DFT results

Q: What does HSEsol give for Ga7FeCu8O16 (P1, No. 1)?
A: The calculated band gap E_g is 1.02 eV.

Q: What does HSE06 give for Th3GeO8 (I-42m)?
A: The calculated band gap E_g is 5.70 eV.

Q: What does HSE06 give for W2CuYBa4O12 (P4/mmm, No. 123)?
A: The calculated band gap E_g is 1.40 eV.

Task: estimate the HSE06 result for Al2SiTe (Pna21, No. 33).
Answer: calculated band gap E_g 1.62 eV

Task: estimate the an optimally tuned hybrid with spin-orbit coupling result for chalcopyrite zinc germanium phosphide.
Answer: calculated band gap E_g 1.89 eV
Experimentally, ZnGeP2 (I-42d) has a band gap of 2.1 eV (chalcopyrite).

Task: estimate the HSE06 result for As2SeS2 (P21/c).
Answer: calculated band gap E_g 2.47 eV
Experimentally, As2SeS2 (amorphous) has an optical gap of 1.79 eV (298 K, photon energy where absorption coefficient is about 8 cm-1, optical transmission).

Task: estimate the r2SCANh result for Ta24GaY7N48 (Cm, No. 8).
Answer: calculated band gap E_g 1.41 eV

Q: What does r2SCANh give for SnCd8Be7Si16As32 (I-4, No. 82)?
A: The calculated band gap E_g is 0.30 eV.

Task: estimate the HSE06 result for AlInZnSe4 (I-4, No. 82).
Answer: calculated band gap E_g 2.47 eV

Task: estimate the GW (G₀W₀@r2SCAN) result for zinc-blende cadmium telluride (start: r²SCAN).
Answer: calculated band gap E_g 1.80 eV
As measured, it has a band gap of 1.45 eV (cubic).

Task: estimate the HSE06 result for tetradymite-type Sb2Te2Se (R-3m).
Answer: calculated band gap E_g 0.67 eV
In the lab, it shows a band gap of 0.34 eV (296 K, optical transmission).

Task: estimate the DD-RSH-CAM with spin-orbit coupling result for In3PS3 (Pmn21, No. 31).
Answer: calculated band gap E_g 2.14 eV

Task: estimate the r2SCANh result for VGa24In7N32 (P-43m, No. 215).
Answer: calculated band gap E_g 0.93 eV

Task: estimate the HSE06 result for Ca2LaSnN (P4/mmm).
Answer: calculated band gap E_g 0.00 eV

Task: estimate the HSE06 result for lanthanum rhodate (Cmcm, No. 63).
Answer: calculated band gap E_g 2.48 eV
In experiments on LaRhO3 (Pnma), the band gap is 1.35 eV.

Q: What does r2SCAN+rVV10 give for K3Cu3P2 (R-3m)?
A: The calculated band gap E_g is 1.39 eV.

Q: What does HSE06 give for Ba3ZnNb2O9 (P-3m1)?
A: The calculated band gap E_g is 4.35 eV.

Task: estimate the HSE06 result for Nb8GaCa7F48 (P-1, No. 2).
Answer: calculated band gap E_g 0.00 eV

Task: estimate the HSE06 with spin-orbit coupling result for AuAlS2 (P3m1).
Answer: calculated band gap E_g 2.08 eV

Q: What does DD-r2SCANH with spin-orbit coupling give for Al5Sb3Te3 (Pmm2, No. 25)?
A: The calculated band gap E_g is 1.67 eV.

Q: What does HSE06 give for HgAg2GeTeS3 (Cm, No. 8)?
A: The calculated band gap E_g is 0.77 eV.

Task: estimate the r2SCAN result for Ni7Ti3 (C2/m, No. 12).
Answer: calculated band gap E_g 0.00 eV

Q: What does HSE06+D3 give for Ag2SiSe2S (Cmc21, No. 36)?
A: The calculated band gap E_g is 1.84 eV.

Task: estimate the r2SCAN+rVV10 result for RbLi2PTe4 (I-42m).
Answer: calculated band gap E_g 0.44 eV

Task: estimate the r2SCAN result for Al7Mg2 (C2/m, No. 12).
Answer: calculated band gap E_g 0.00 eV

Q: What does HSE06 give for Sc3LaSe6 (P21/m, No. 11)?
A: The calculated band gap E_g is 1.05 eV.

Task: estimate the DD-RSH-CAM result for C6ON4 (P21/c).
Answer: calculated band gap E_g 8.17 eV

Q: What does HSE06 give for Al3AgSb2Te2 (P-4m2, No. 115)?
A: The calculated band gap E_g is 1.57 eV.

Task: estimate the r2SCAN+U result for MoSc3O6 (R-3, No. 148).
Answer: calculated band gap E_g 3.04 eV

Task: estimate the DD-r2SCANH with spin-orbit coupling result for magnesium orthogermanate (Pnma, No. 62).
Answer: calculated band gap E_g 7.41 eV
Experimentally, Mg2GeO4 (spinel, Fd-3m) has an optical gap of 5.1 eV (film, spectroscopic ellipsometry).

Task: estimate the r2SCANh result for Zn31GeO16S16 (C2).
Answer: calculated band gap E_g 1.73 eV

Task: estimate the r2SCAN+rVV10 result for Ho3GaS6 (Cmc21) (remark: 4f levels left out).
Answer: calculated band gap E_g 2.42 eV
Experiment gives it a band gap of 3.03 eV (powder, optical absorption edge).